According to DFT-r2SCAN, Be2SeTe (No. 122) has a lowest optical-branch frequency at the BZ center (negative for an imaginary mode) of 117.1 cm⁻¹, a mean electronic dielectric constant ε∞ of 6.320, a long-wavelength refractive index n∞ averaged over polarisation directions of 2.514 and a signed birefringence (nε − nω) of 0.004.
According to DFT-PBEsol, MgPtGa3 (No. 107) has an incompressibility of 86 GPa.
At the DFT-HSE06 level, ZrLiAg (P4/nmm) shows a cell volume per atom of 19.1 Å3/atom.
At the DFT-PBEsol level, PdGa (No. 221) shows a cell volume per atom of 14.4 Å3/atom. Experimentally, PdGa (P213) has a volume of 14.68 Å³/atom (295 K, diffraction).
At the DFT-PBEsol level, ScPb (No. 63) shows a cell volume per atom of 24.5 Å3/atom.
According to DFT-PBEsol, SrMgAuSiGe (No. 20) has a cell volume per atom of 20.6 Å3/atom.
According to DFT-HSE06, Mo6As5P (No. 189) has a lowest optical-branch frequency at the BZ center (negative for an imaginary mode) of 148.3 cm⁻¹.
At the DFT-PBEsol level, Cs2HfCl2I4 (No. 12) (remark: doubtful) shows a me* of 1.31 m0.
At the r2SCAN-L level, HfTaGe (No. 46) shows an average DOS within approximately ±0.2 eV of the Fermi level of 0.484 states/eV per atom.
According to DFT-r2SCAN, CdZn3S3Te (No. 8) (remark: doubtful) has a hole eff. mass (directional harmonic avg.) of 0.465 m0.
At the SevenNet-l3i5 (machine-learned potential) level, Cd2Sn2AsSb3 (No. 5) shows a cell volume per atom of 34.5 Å3/atom.
According to DFT-PBEsol, SrZnGa (No. 194) has an enthalpy of formation of -0.35 eV per atom.